First-principles data

PET-MAD-S 1.6 (machine-learned potential) predicts that ZnY2Sc (space group P4/mmm) has a frequency of the lowest Γ-point optical mode (negative values denote imaginary frequencies) of 95.23 1/cm.

DFT (PBEsol) predicts that AgCuCaBa (space group Amm2, no. 38) has a bulk modulus K of 30 GPa.

DFT (PBEsol) gives In2Ca2I3Cl3 (space group Cm, no. 8) a one-third of the trace of the high-frequency dielectric tensor of 4.647 and an isotropically averaged refractive index n(λ → ∞) of 2.156.

HISS predicts that PdZnTi4 (space group Cmmm, no. 65) has a calculated energy gap of 0.0 eV.

r2SCAN meta-GGA gives Ti2ZnIn (space group P4/mmm) a heat of formation of -0.2 eV per atom.

GFN1-xTB (tight binding) predicts that B31 nickel monosilicide (-1% uniaxial strain along [100]) (remark: doubtful: it relaxed to a cell whose proportions differ from the given one's by over 8%) has a volume of 14 Å^3/atom. As measured, unstrained NiSi (Pnma) has a volume of 12.10 Å³/atom (diffraction).

PBEsol+DMFT gives ZnRh3Ag2 (space group P4/mmm, no. 123) (on the lattice of Ag2Cu3Zn) a largest screened d-shell local moment in the paramagnetic phase of 0.319 μ_B, a largest equal-time local magnetic moment of any d shell of 1.237 μ_B and an effective mass enhancement of 1.333.

PET-OMat-S (machine-learned potential) predicts that SnCo2Mn (space group Fm-3m, no. 225) (-1.5% biaxial strain in the (001) plane) has a volume of 13 Å^3/atom. As measured, unstrained SnCo2Mn (Fm-3m) has a volume of 13.57 Å³/atom (diffraction).

HSE06 hybrid DFT predicts that Mn3HgS2Te2 (space group R3m, no. 160) (remark: not the ground state) has a maximum atom-resolved spin moment of 4.625 μ_B.

r2SCAN meta-GGA gives AlZn2MgCa (space group I-4m2, no. 119) (+1.5% biaxial strain in the (001) plane) (remark: doubtful) a strain energy Es of 2.298 meV atom⁻¹.

PET-MAD-S 1.6 (machine-learned potential) predicts that Sc2RbCl7 (space group Cmmm, no. 65) has a heat of formation of -2.4 eV per atom.

HSE06 hybrid DFT gives Zn2HgMgS4 (space group R3m, no. 160) (-1.2% biaxial strain in the (0001) plane) a calculated smallest direct gap of 1.937 eV, a strain energy Es of 2.383 meV atom⁻¹ and an average in-plane stress (tensile positive) of -1.458 GPa.